Computed values

Task: estimate the LDA result for hafnia (HfO$_{2}$) [P$\bar{3}$m1, No. 164].
Answer: average volume per atom 13.3 Å³/atom
Measurements on HfO2 (P21/c) find a volume of 11.53 Å³/atom (diffraction).

Q: What does r2SCAN give for ordered Al$_{0.5}$InGa$_{0.5}$O$_{3}$ [R3, No. 146] ((0001) plane strained biaxially by -4.5%)?
A: The average volume per atom is 10.3 Å³/atom.

Task: estimate the PBEsol result for Al$_{5}$CuNi$_{3}$Ru [P4mm, No. 99].
Answer: average volume per atom 12.3 Å³/atom

Q: What does PBE give for ScIn3N4 [Pm-3m] (-1.2% uniaxial strain along [111])?
A: The average volume per atom is 12.6 Å³/atom.

Q: What does PET-MAD-S 1.6 (machine-learned potential) give for GeInPd$_{2}$ [C222, No. 21] (under 10 GPa pressure)?
A: The average volume per atom is 16.0 Å³/atom.

Q: What does PBEsol give for NaCl-type hafnium carbide?
A: The average volume per atom is 12.2 Å³/atom.

Task: estimate the PET-MAD-S 1.6 (machine-learned potential) result for Y2GaScAs4 [P3m1] (at 3 GPa).
Answer: average volume per atom 26.7 Å³/atom

Task: estimate the SevenNet-l3i5 (machine-learned potential) result for C$_{5}$HfNbTa$_{3}$ [I4mm, No. 107].
Answer: average volume per atom 11.6 Å³/atom

Q: What does r2SCAN give for NbO$_{5}$Ta [Pm, No. 6] ((001) plane strained biaxially by +1.6%)?
A: The average volume per atom is 14.1 Å³/atom.

Task: estimate the PBEsol result for O$_{7}$TaY$_{3}$ [Cmcm, No. 63].
Answer: average volume per atom 13.0 Å³/atom
Measurements on O7TaY3 (C2221) find a volume of 13.17 Å³/atom (diffraction).

Task: estimate the PBEsol result for LiZn [R$\bar{3}$m, No. 166].
Answer: average volume per atom 14.3 Å³/atom
Experiment gives LiZn (Fd-3m) a volume of 15.14 Å³/atom (diffraction).

Q: What does SevenNet-l3i5 (machine-learned potential) give for Cu$_{2}$MgO$_{4}$ [I4$_{1}$/a, No. 88] (under 6 GPa pressure)?
A: The average volume per atom is 9.6 Å³/atom.